| compound | symmetry | case | functional | remark | result | measured |
|---|---|---|---|---|---|---|
| Y₂PtCuAl₄ | No. 38 | - | TM | - | DOS near E_F (about ±0.2 eV) 0.270 states/eV per atom | - |
| alpha-vanadia | No. 59 | - | r2SCAN | - | lowest optical-branch frequency at the BZ center (negative for an imaginary mode) 66.02 cm-1; average ε_∞ 5.007; directionally averaged long-wavelength refractive index 2.238 | electronic permittivity 4, refractive index 2.42 |
| RbKNaTiOF₅ | No. 44 | - | PBEsol | doubtful | hole eff. mass (directional harmonic avg.) 3.864 m₀ | - |
| 2H-indium(III) arsenide | - | ε = +2% along [11-20], all other strain components zero | PET-MAD-S 1.6 (machine-learned potential) | without LO-TO splitting | maximum zone-center phonon frequency (no LO-TO splitting) 204 cm-1 | InAs (P63mc): highest zone-centre phonon 217.2 cm⁻¹ (nanostructure, 78 K, Raman scattering) |
| MgZn₃STe₃ | No. 160 | - | mTASK | - | calculated bandgap 2.70 eV | - |
| K₂TeBr₄I₂ | No. 87 | - | PBEsol | - | Debye temperature derived from elastic moduli 115.9 K | - |
| InB₃AsBi₃ | No. 38 | - | PBEsol | - | lowest optical-branch frequency at the BZ center (negative for an imaginary mode) 42.28 cm-1 | - |
| cristobalite-type AlPO4 | I-4 | +0.75% uniaxial strain along [100] | HSE06 | - | calculated bandgap 7.49 eV | unstrained AlPO4 (phase not stated): optical gap 8.1 eV |
| Ti₂C (dititanium carbide) | No. 164 | - | GFN1-xTB (tight binding) | - | ΔE relative to Fd-3m -64.73 meV atom⁻¹ | - |
| Ti₄GaSiC₂ | No. 187 | - | r2SCAN | - | DOS near E_F (about ±0.2 eV) 0.344 states/eV per atom | - |
| KHBr₂ | No. 166 | - | HSE06 | - | E_f -1.12 eV/atom | - |
| BaSnF₆ (barium hexafluorostannate) | No. 148 | - | PET-MAD-S 1.6 (machine-learned potential) | - | E_f -3.39 eV/atom | - |